{"compound": "In2AgAuAs4", "space_group": "P-1", "method": "PBEsol", "lattice constant a [Å]": 3.665, "lattice constant b [Å]": 4.276, "lattice constant c [Å]": 6.088, "density [g/cm³]": 8.003, "mean distance to the nearest neighbour [Å]": 2.582, "mean distance from Au to its 6 nearest neighbours [Å]": 2.715}
{"compound": "tetragonal AlCa2Cu3Ge4", "space_group": "P-4m2", "system": "gallium-for-germanium substitution (site 2 of 3), 5% Ga", "method": "r²SCAN", "lattice constant a [Å]": 4.043, "lattice constant c [Å]": 10.80, "mean distance from the doped site to its 4 nearest neighbours [Å]": 2.509, "change in volume per atom [%]": -0.131}
{"compound": "cubic Mg6O8Zr", "space_group": "Fm-3m", "system": "selenium-for-oxygen substitution (5-fold site), 1 in 32", "method": "HSE06", "lattice constant a [Å]": 8.661, "mean distance from the doped site to its 5 nearest neighbours [Å]": 2.519, "change in volume per atom [%]": 3.103}
{"compound": "trigonal Ge5Si2Sn5", "space_group": "P3m1", "system": "phosphorus-for-germanium substitution (site 1 of 5), 1 in 15", "method": "r²SCAN", "lattice constant a [Å]": 4.232, "lattice constant c [Å]": 21.06, "mean distance from the doped site to its 4 nearest neighbours [Å]": 2.600, "change in volume per atom [%]": -0.118}
{"compound": "InMoO4F", "space_group": "C2/m", "system": "As substituting for O (site 3 of 3), 1 in 16", "method": "HSE06", "lattice constant a [Å]": 9.266, "lattice constant b [Å]": 7.135, "lattice constant c [Å]": 9.118, "mean distance from the doped site to its nearest neighbour [Å]": 2.451, "change in volume per atom [%]": 3.676}
{"compound": "orthorhombic Pb3O4 (lead(II,IV) oxide)", "space_group": "Pbam", "system": "hafnium-for-lead substitution (site 1 of 2), 1 in 12", "method": "r²SCAN", "lattice constant a [Å]": 6.958, "lattice constant b [Å]": 9.923, "lattice constant c [Å]": 3.420, "mean distance from the doped site to its 6 nearest neighbours [Å]": 2.119, "change in volume per atom [%]": -1.043}
{"compound": "A15 GeV3", "space_group": "Pm-3n", "system": "rhenium-for-germanium substitution, 1 in 8", "method": "r²SCAN", "lattice constant a [Å]": 4.738, "mean distance from the doped site to its 12 nearest neighbours [Å]": 2.653, "change in volume per atom [%]": 0.162}
{"compound": "chalcopyrite copper aluminum disulfide", "space_group": "I-42d", "system": "iridium-for-aluminum substitution, 1 in 8", "method": "r²SCAN", "lattice constant a [Å]": 5.281, "lattice constant c [Å]": 10.54, "mean distance from the doped site to its 4 nearest neighbours [Å]": 2.307, "change in volume per atom [%]": 0.017}
{"compound": "tetragonal Al3Ru2", "space_group": "I4/mmm", "system": "chromium-for-ruthenium substitution, 1 in 10", "method": "r²SCAN", "lattice constant a [Å]": 3.073, "lattice constant c [Å]": 14.41, "mean distance from the doped site to its 14 nearest neighbours [Å]": 2.796, "change in volume per atom [%]": 0.674}
{"compound": "tetragonal GeVY", "space_group": "P4/nmm", "method": "PBEsol", "lattice constant a [Å]": 3.859}
{"compound": "half-Heusler BiLuPd", "space_group": "F-43m", "method": "PBEsol", "lattice constant a [Å]": 6.560, "density [g/cm³]": 11.54, "mean distance to the nearest neighbour [Å]": 2.841, "mean distance from Lu to its 4 nearest neighbours [Å]": 2.841, "lab value": "a = 6.566 Å (half-Heusler (MgAgAs type), powder, X-ray diffraction)"}
{"compound": "monoclinic ClIZr", "space_group": "C2/m", "method": "r²SCAN+D3(BJ)", "lattice constant a [Å]": 14.86, "lattice constant b [Å]": 3.573, "lattice constant c [Å]": 6.392, "β of the conventional cell [°]": 107.1}
{"compound": "MnFe5CoNi5", "space_group": "P4mm", "system": "Cu substituting for Ni (site 2 of 5), 5% Cu", "method": "PBEsol", "lattice constant a [Å]": 2.453, "lattice constant c [Å]": 21.20, "mean distance from the doped site to its 12 nearest neighbours [Å]": 2.488, "change in volume per atom [%]": 0.236}
{"compound": "cubic Rh3Sn", "space_group": "Pm-3m", "system": "zinc-for-tin substitution, 25% Zn", "method": "r²SCAN", "lattice constant a [Å]": 3.893, "mean distance from the doped site to its 12 nearest neighbours [Å]": 2.727, "change in volume per atom [%]": -2.275}
{"compound": "orthorhombic C7GeSi8", "space_group": "Pmm2", "system": "boron-for-carbon substitution (site 2 of 5), 1 in 14", "method": "r²SCAN", "lattice constant a [Å]": 3.132, "lattice constant b [Å]": 6.437, "lattice constant c [Å]": 9.143, "mean distance from the doped site to its 4 nearest neighbours [Å]": 1.942, "change in volume per atom [%]": 1.339}
{"compound": "monoclinic CuIn2Pd8", "space_group": "C2/m", "method": "r²SCAN", "lattice constant a [Å]": 13.96, "lattice constant b [Å]": 4.097, "lattice constant c [Å]": 6.246, "density [g/cm³]": 11.14, "mean distance to the nearest neighbour [Å]": 2.673, "β of the conventional cell [°]": 107.2}